| crystal | space group | method | result | experiment |
|---|---|---|---|---|
| SrSiN2 | P2_1/c | DFT (r2SCAN) | volume per atom 13.8 Å^3/atom | volume 13.71 Å³/atom (150 K, diffraction) |
| NiTe2 | Pa-3 | DFT (r2SCAN) | volumetric mass density 7.98 g/cm^3 | NiTe2 (hexagonal, P-3m1): density 7.575 g/cm³ (300 K) |